Simulation summary

Hf$_{2}$Nb$_{2}$N$_{3}$ in I4/mmm was studied in LDA, where its density of states N(E) averaged over approximately E$_{F}$ ± 0.2 eV equals 0.441 states/eV per atom.
Fe$_{2}$Pd$_{4}$CuPt in Cmmm (at 16 GPa) was studied in AM05, where its density of states N(E) averaged over approximately E$_{F}$ ± 0.2 eV equals 0.697 states/eV per atom, its spin polarization P close to the Fermi level equals -36.12 % and its maximum local spin moment equals 3.116 Bohr magnetons.
HfPt$_{2}$S$_{5}$Se in P3m1 was studied in LDA, where its density of states N(E) averaged over approximately E$_{F}$ ± 0.2 eV equals 0.117 states/eV per atom.
MoSi in P213 was studied in PBEsol, where its density of states N(E) averaged over approximately E$_{F}$ ± 0.2 eV equals 0.671 states/eV per atom.
Within r²SCAN, In$_{4}$NAs$_{3}$ in P3m1 (at 3 GPa) is found to have a density of states N(E) averaged over approximately E$_{F}$ ± 0.2 eV of 0.070 states/eV per atom.
Within AM05, LaAuGa2 in R-3m (-3% biaxial strain in the (0001) plane) is found to have a density of states N(E) averaged over approximately E$_{F}$ ± 0.2 eV of 0.510 states/eV per atom, an average v$_{F}$ of 5.383 10⁵ m/s, an E$_{strain}$ of 22.20 meV atom⁻¹ and a mean in-plane stress σ$_{∥}$ (positive = tensile) of -5.656 GPa.
Within mBEEF, Ti$_{3}$PbB in Pm-3m is found to have a density of states N(E) averaged over approximately E$_{F}$ ± 0.2 eV of 0.716 states/eV per atom.
Ni$_{2}$GaSi in P6$_{3}$/mmc was studied in r²SCAN, where its density of states N(E) averaged over approximately E$_{F}$ ± 0.2 eV equals 0.295 states/eV per atom.
Within mBEEF, Pd$_{5}$Zn in P-62m is found to have a density of states N(E) averaged over approximately E$_{F}$ ± 0.2 eV of 1.392 states/eV per atom.
Ti$_{4}$IrAg in P4/mmm was studied in r2SCAN+D3(BJ)-ATM+SOC, where its density of states N(E) averaged over approximately E$_{F}$ ± 0.2 eV equals 0.486 states/eV per atom.
Within r2SCAN+SOC, TiSnTe4 in P3m1 (+1.5% biaxial strain in the (0001) plane) is found to have a density of states N(E) averaged over approximately E$_{F}$ ± 0.2 eV of 0.437 states/eV per atom.
Within HSE06, Y$_{2}$Au$_{2}$Al in Cmmm is found to have a density of states N(E) averaged over approximately E$_{F}$ ± 0.2 eV of 0.469 states/eV per atom.
PdNi$_{3}$Ge$_{2}$ in P4mm was studied in HISS, where its density of states N(E) averaged over approximately E$_{F}$ ± 0.2 eV equals 0.128 states/eV per atom.
TaV$_{2}$W$_{3}$C$_{3}$ in P3m1 (on the lattice of TaNb2W3C3) was studied in HSEsol, where its density of states N(E) averaged over approximately E$_{F}$ ± 0.2 eV equals 0.348 states/eV per atom.
Within r2SCAN-L, Ir1 Rh1 Sc1 Si2 in #119 is found to have a density of states N(E) averaged over approximately E$_{F}$ ± 0.2 eV of 0.401 states/eV per atom.
Sc$_{2}$RhPd in P4/mmm was studied in PBEsol, where its density of states N(E) averaged over approximately E$_{F}$ ± 0.2 eV equals 0.556 states/eV per atom, its average v$_{F}$ equals 5.071 10⁵ m/s, its Voigt–Reuss–Hill shear modulus equals 42.99 GPa, its Hill-averaged Young's modulus equals 116.8 GPa, its C$_{11}$ equals 181.2 GPa and its C$_{12}$ equals 109.2 GPa.
Within BLYP, YRhAl$_{5}$ in P4/mmm is found to have a density of states N(E) averaged over approximately E$_{F}$ ± 0.2 eV of 0.275 states/eV per atom.
Hf$_{4}$AsC$_{2}$S in P-6m2 (on the lattice of Hf4AuC2S) was studied in PBEsol, where its density of states N(E) averaged over approximately E$_{F}$ ± 0.2 eV equals 0.298 states/eV per atom.
CaGe in Cmcm was studied in HSE06, where its density of states N(E) averaged over approximately E$_{F}$ ± 0.2 eV equals 0.297 states/eV per atom.
When Mn3Sn (P63/mmc) is measured, the ordered moment is 3 μB (hexagonal, AB-stacked breathing kagome, for Mn, neutron diffraction). hexagonal Mn3Sn in P63/mmc was studied in r2SCAN+rVV10, where its density of states N(E) averaged over approximately E$_{F}$ ± 0.2 eV equals 0.769 states/eV per atom, its spin polarization P close to the Fermi level equals -51.05 % and its maximum local spin moment equals 3.776 Bohr magnetons.
C49 titanium disilicide in Cmcm (+4.5% uniaxial strain along [001], other dimensions held) was studied in WC, where its density of states N(E) averaged over approximately E$_{F}$ ± 0.2 eV equals 0.293 states/eV per atom.
Within r²SCAN, TaVTi$_{4}$Ga$_{2}$ in I4/mmm (+1% biaxial strain in the (001) plane) is found to have a density of states N(E) averaged over approximately E$_{F}$ ± 0.2 eV of 0.943 states/eV per atom, a spin polarization P close to the Fermi level of -21.31 %, a maximum local spin moment of 2.079 Bohr magnetons, an E$_{strain}$ of 0.777 meV atom⁻¹ and a mean in-plane stress σ$_{∥}$ (positive = tensile) of 0.930 GPa.
Within LDA, VMo in Pm-3m is found to have a density of states N(E) averaged over approximately E$_{F}$ ± 0.2 eV of 0.620 states/eV per atom, an average v$_{F}$ of 7.301 10⁵ m/s, a Voigt–Reuss–Hill shear modulus of 81.67 GPa, a Hill-averaged Young's modulus of 221.5 GPa, a C$_{11}$ of 440.3 GPa and a C$_{12}$ of 165.6 GPa.
Within HSE06, bcc metallic lithium (-1.2% uniaxial strain along [001]) is found to have a density of states N(E) averaged over approximately E$_{F}$ ± 0.2 eV of 0.400 states/eV per atom, an average v$_{F}$ of 10.15 10⁵ m/s, an E$_{strain}$ of -0.164 meV atom⁻¹ and a stress along the uniaxial loading direction (positive for tension) of 0.074 GPa.
Sc3CoNi2 in P4/mmm was studied in TASK, where its density of states N(E) averaged over approximately E$_{F}$ ± 0.2 eV equals 0.498 states/eV per atom, its spin polarization P close to the Fermi level equals -1.01 % and its maximum local spin moment equals 1.210 Bohr magnetons.
Within PBEsol, Sn2ZnN in P63/mmc (remark: doubtful) is found to have a density of states N(E) averaged over approximately E$_{F}$ ± 0.2 eV of 0.382 states/eV per atom.
Within rev-vdW-DF2, Ru$_{2}$ZrN in Cmmm is found to have a density of states N(E) averaged over approximately E$_{F}$ ± 0.2 eV of 0.662 states/eV per atom.
Within PBEsol, ZrHfNbN$_{3}$ in P3m1 (-2.25% biaxial strain in the (0001) plane) is found to have a density of states N(E) averaged over approximately E$_{F}$ ± 0.2 eV of 0.338 states/eV per atom and a mean in-plane stress σ$_{∥}$ (positive = tensile) of -11.04 GPa.
Within r²SCAN, Rb$_{2}$KPdCl$_{5}$F in Cm (remark: doubtful: the average over energy may be far from the value at the Fermi level itself, and can even change the other way) is found to have a density of states N(E) averaged over approximately E$_{F}$ ± 0.2 eV of 0.522 states/eV per atom.
Mn$_{2}$OsSi in F-43m was studied in OFR2 (remark: not the ground state), where its density of states N(E) averaged over approximately E$_{F}$ ± 0.2 eV equals 0.310 states/eV per atom, its average v$_{F}$ equals 2.449 10⁵ m/s, its spin polarization P close to the Fermi level equals 84.07 % and its maximum local spin moment equals 2.466 Bohr magnetons.
Within MGGAC, Mn2RhB2 in Cmmm is found to have a density of states N(E) averaged over approximately E$_{F}$ ± 0.2 eV of 0.351 states/eV per atom, a spin polarization P close to the Fermi level of 38.77 % and a maximum local spin moment of 3.306 Bohr magnetons.
Ba2Zn4AlGaCd2 in Amm2 was studied in PBEsol, where its density of states N(E) averaged over approximately E$_{F}$ ± 0.2 eV equals 0.492 states/eV per atom, its Voigt–Reuss–Hill shear modulus equals 24.46 GPa, its Hill-averaged Young's modulus equals 63.11 GPa, its Voigt-Reuss-Hill Poisson ratio ν$_{VRH}$ equals 0.290, its longitudinal wave speed c$_{L}$ in a polycrystal equals 3.644 km s⁻¹ and its transverse sound velocity v$_{t}$ of the polycrystalline aggregate equals 1.982 km s⁻¹.